We ran HSEsol on a (100)-oriented surface of AuMg₂BaSi in I4mm, #107 (4.5 Å film) (remark: doubtful) and found that its electronic density of states near the Fermi level (within about 0.2 eV) is 0.480 states/eV per atom.
We ran HSE06 on the (010) surface of Mn2Fe3Pd in C2/m (5.3 Å film) and found that its electronic density of states near the Fermi level (within about 0.2 eV) is 0.274 states/eV per atom, its degree of spin polarisation around EF is 1.94 % and its max. atomic spin moment ms is 4.136 μ_B.
When FeCo3Al2 in P4/mmm is calculated with HSEsol, the electronic density of states near the Fermi level (within about 0.4 eV) is 0.167 states/eV per atom, the degree of spin polarisation around EF is 32.21 % and the max. atomic spin moment ms is 3.228 μ_B.
We ran BEEF-vdW on a neutral Ga-on-P antisite (site 1 of 5) in Ga6P5Sb in P3m1 (48-atom cell, from the pure elements) (remark: doubtful: it includes the strain energy of another functional's geometry) and found that its formation enthalpy is 1.41 eV.
When a neutral B interstitial in La2Zn4SnGe3 in P-4m2 (30-atom cell, from the pure elements) is calculated with PET-OMat-S (machine-learned potential), the formation enthalpy is 1.63 eV.
Measurements on BaS2 (C2/c) find a band gap of 2.72 eV (nanostructure, diffuse reflectance). We ran HSE06@PBE on Se substituting for S in BaS2 in C2/c (1 in 16) and found that its computed largest energy gap near the Fermi level is 2.508 eV and its computed gap between the highest occupied and lowest unoccupied levels is 2.508 eV.
When a (010)-oriented surface of ZnRhCa in Pnma, #62 (4.4 Å film) is calculated with PBEsol, the electronic density of states near the Fermi level (within about 0.2 eV) is 0.439 states/eV per atom.
When V_La⁰ in FeLa₂NaO₆ in R3̄, #148 (30-atom cell) is calculated with PBEsol, the computed gap between the highest occupied and lowest unoccupied levels is 0.000 eV.
When the (001) surface of FeSbTe in P21/c (5.9 Å film) is calculated with PBEsol+SOC, the net spin moment is 0.41 μB/atom.
When Sn₅Sr₃ in Cmcm, #63 is calculated with HSE06, the computed electronic band gap is 0.00 eV.
We ran r2SCAN on a (110)-oriented surface of SnVNbTi in F4̄3m, #216 (4.5 Å film) (remark: doubtful) and found that its mean NN distance is 2.642 Å, its film thickness (nucleus to nucleus) is 3.036 Å and its minimum interatomic distance is 2.554 Å.
When Ag₃Cu₂Rh₄ in Immm, #71 is calculated with SOGGA (remark: doubtful: it includes the strain energy of another functional's geometry), the formation energy is 0.26 eV/atom.